Computed values

PET-OMAD-S (machine-learned potential) run on BaAgZn2Ga (Imm2, no. 44), at 2 GPa finished: volume per atom = 21 A^3/atom
DFT (LDA) run on smithsonite (ZnCO3) (R-3c, no. 167), at 1.5 GPa finished: volume per atom = 9 A^3/atom; vs observed: ZnCO3 (R-3c) at ambient pressure: volume = 9.39 Å³/atom (diffraction)
DFT (LDA) run on CsBrF2 (Pnnm, no. 58) finished: volume per atom = 25 A^3/atom
DFT (r2SCAN) run on SrTa2Si2C (P4/mmm, no. 123) finished: volume per atom = 18 A^3/atom